Computed values

With mBEEF, we obtain for SrMnSb2 (space group P4/nmm) (remark: not the ground state) a density of states within about 0.2 eV of the Fermi level of 0.575 states/eV per atom, a spin polarisation near the Fermi level of -15.29 % and a largest spin moment on one atom of 3.899 μB. When SrMnSb2 (orthorhombic Pnma) is measured, the ordered moment is 3.8 μB (for Mn, neutron diffraction). With r2SCAN, we obtain for GaRu₄Y₅(101) (space group P4/mmm, no. 123) (13.3 Å thin film) (remark: doubtful) a density of states within about 0.2 eV of the Fermi level of 0.610 states/eV per atom. With PBEsol, we obtain for Ni₃La₃Ge₂(110) (space group Cmcm, no. 63) (7.8 Å thin film) a density of states within about 0.2 eV of the Fermi level of 0.744 states/eV per atom. With r2SCAN, we obtain for SnCu₄Au₄(001) (space group I4/m, no. 87) (4.3 Å thin film) (remark: doubtful) a density of states within about 0.2 eV of the Fermi level of 0.341 states/eV per atom. With WC, we obtain for ZnSr₄(101) (space group I4/m, no. 87) (11.2 Å thin film) a density of states within about 0.2 eV of the Fermi level of 1.089 states/eV per atom. Calculations on CuAu₂Sc₃(101) (space group P4/mmm, no. 123) (12.6 Å thin film) with HSE12 yield a density of states within about 0.2 eV of the Fermi level of 0.367 states/eV per atom. Calculations on Ni₂Si(010) (space group Pmmn, no. 59) (3.8 Å thin film) with PBEsol yield a density of states within about 0.2 eV of the Fermi level of 1.045 states/eV per atom. Calculations on SnNiCuAg(100) (space group Ama2, no. 40) (8.7 Å thin film) with SG4 yield a density of states within about 0.2 eV of the Fermi level of 0.476 states/eV per atom. With r2SCAN, we obtain for NiPt₃Co₄(010) (space group Immm, no. 71) (9.3 Å thin film) a density of states within about 0.2 eV of the Fermi level of 0.858 states/eV per atom, a spin polarisation near the Fermi level of -70.02 % and a largest spin moment on one atom of 2.181 μB. With r2SCAN+rVV10, we obtain for Ni₂ScB₂C(100) (space group I4/mmm, no. 139) (8.4 Å thin film) a density of states within about 0.2 eV of the Fermi level of 0.559 states/eV per atom. Calculations on VTiGe (space group I4/mmm, no. 139) with r2SCAN+D3(BJ) yield a density of states within about 0.2 eV of the Fermi level of 0.508 states/eV per atom. With TM, we obtain for Ti₃Zr₂Si₄(010) (space group P2₁/c, no. 14) (10.2 Å thin film) a density of states within about 0.2 eV of the Fermi level of 0.777 states/eV per atom. Calculations on the (10-10) surface of Nb2CuZn3 (space group P63/mmc) (4.3 Å film) with HSE06 yield a density of states within about 0.2 eV of the Fermi level of 0.503 states/eV per atom. With PBEsol, we obtain for Ag₄Au₃(010) (space group Immm, no. 71) (6.1 Å thin film) (remark: doubtful) a density of states within about 0.2 eV of the Fermi level of 0.342 states/eV per atom. With TM, we obtain for GaZn₂Rh(0001) (space group P6₃/mmc, no. 194) (11.9 Å thin film) a density of states within about 0.2 eV of the Fermi level of 0.488 states/eV per atom. Calculations on Mg5Ag4Cu (space group P4/mmm) with HSE12s yield a density of states within about 0.2 eV of the Fermi level of 0.238 states/eV per atom.